Crystal, Symmetry, Case, Functional, Theoretical band gap [eV], experiment
W6C5, C2/m, "(010) face, 9.1 Å film", r2SCAN+rVV10, 0.00, -
Cs2GeCl6, Fm-3m, "(111) surface, 17.7 Å film", HSE, 3.63, -
ordered Sn0.8Ge0.2S0.6Te0.4, R3m, "(010) face, 4.2 Å film", GGA-PBEsol, 1.12, -
Ga2AlP3, I-4m2, "(100) face, 5.8 Å film", GGA-PBEsol, 0.34, -
rubidium hexachlorotellurate(IV), Fm-3m, -, HSE03, 2.93, "optical gap 2.38 eV (300 K, diffuse reflectance)"
SiSe2, I-42d, "(110) surface, 12.1 Å film", PBE0@PBE, 3.70, bulk SiSe2 (phase not stated): band gap 2.4 eV
LaNbO4, I41/a, "(001) surface, 8.8 Å film", GGA-PBEsol, 3.75, "bulk LaNbO4 (monoclinic fergusonite, C2/c): band gap 4.35 eV (powder, UV-vis diffuse reflectance)"
In3P2As, Imm2, "(010) surface, 12.8 Å film", HSE, 1.42, -